- InAl2AsSb2(0 1 0) (Imm2), 12.9 Å thick layer: PBEsol calculated bandgap 0.64 eV
- MgCuP (F-43m), V_P⁰, pure-element reservoirs, 24-atom supercell: WC (remark: doubtful: it includes the strain energy of another functional's geometry) E_form 1.54 eV
- BaSr (I4_1/amd): HSE06 calculated bandgap 0.00 eV
- hexagonal yttrium(III) oxide (P-3m1), Ta_Y, site fraction 1/18: PBEsol net spin magnetic moment per cell 2 μB, largest atomic spin magnetic moment 0.669 μB
- Mg2AuAg (Fm-3m): r2SCAN formation energy from the elements -0.43 eV per atom
- Sn5BiSe6 (C2/m), (010) surface, 6.2 Å film: vdW-DF-C09 (remark: doubtful: it includes the strain energy of another functional's geometry) surface energy σ 0.64 J m⁻²
- Pt2Cu, (0001) film, thickness ≈ 13 Å, Pd substituted for the outermost Pt: PBEsol+SOC work function 5.32 eV
- SnGe3 (R-3m), Al_Ge (site 3 of 3), x_Al = 16.7%: r2SCAN a-axis length 4.123 Å, lattice parameter c 42.21 Å, doped-site bond distance d_avg, averaged over the 4 nearest neighbours 2.632 Å, ΔV_atom/V_atom 0.215 %
- SrMgPd2(11-20) (R-3m), 6.8 Å thick layer: N12 work function 3.21 eV
- MoPt2Si3 (Pmc21), Sn substituting for Si (next to 1 Mo, 5 Pt and 2 Si), 1 in 12: LDA DOS near EF (about ±0.4 eV) 0.225 states/eV per atom
- Sr2NiCu (P6_3/mmc): PET-OMat-S (machine-learned potential) cell volume per atom 29.5 Å³/atom
- In4GaAs5 (R3m): PET-OMAD-S (machine-learned potential) bulk modulus K 53 GPa
- RbCo2Se2 (I4/mmm): HSE06 DOS near EF (about ±0.2 eV) 0.260 states/eV per atom, spin polarization near the Fermi level -37.03 %, largest atomic spin magnetic moment 2.259 μB; vs experiment: ordered moment 0.59 μB (single crystal, for Co, SQUID-VSM magnetisation)
- K2TiS3 (C2/c), Bi substituting for Ti, 1 in 4: PBEsol (remark: doubtful) net spin magnetic moment per cell 0.332 μB, largest atomic spin magnetic moment 0.025 μB
- Hf4Cu4Ge2Si2BiSb3 (Fmm2): HSE06 calculated bandgap 0.00 eV
- Ti2AgAl3 (R-3m), Si substituting for Al, 1 in 12: r2SCAN a-axis length 5.197 Å, lattice parameter c 12.35 Å, doped-site bond distance d_avg, averaged over the 6 nearest neighbours 2.570 Å, ΔV_atom/V_atom -1.182 %
- Sn4Te5 (P-3m1), S_Te (site 1 of 3), x_S = 20%: r²SCAN+rVV10 DOS near EF (about ±0.4 eV) 0.418 states/eV per atom
- SnPtGe (F-43m), V_Ge⁰, pure-element reservoirs, 24-atom supercell: AM05 (remark: doubtful: it includes the strain energy of another functional's geometry) E_form 0.77 eV
- Ca2NI (P6_3/mmc), V_I⁰, 32-atom simulation cell: r2SCAN net spin magnetic moment per cell 0.999 μB, largest atomic spin magnetic moment 0.021 μB
- PdNi7Ge4 (Pm): HSE06 DOS near EF (about ±0.4 eV) 0.284 states/eV per atom
- Mg4Cu5Zn(1 1 0) (P4/mmm), 4.4 Å thick layer: r2SCAN (remark: doubtful) DOS near EF (about ±0.2 eV) 0.418 states/eV per atom
- VCrIr6 (P-6m2), neutral V-on-Ir antisite (site 1 of 2), 24-atom cell, from the pure elements: LDA (remark: doubtful: it includes the strain energy of another functional's geometry) E_form -0.17 eV
- CuGeAsTe (R3m), neutral As interstitial, 28-atom cell, from the pure elements: PBEsol E_form 1.55 eV
- In2Ga2S3Se3(1 0 0) (C2), 9.5 Å thick layer: PBEsol surface energy σ 0.31 J m⁻²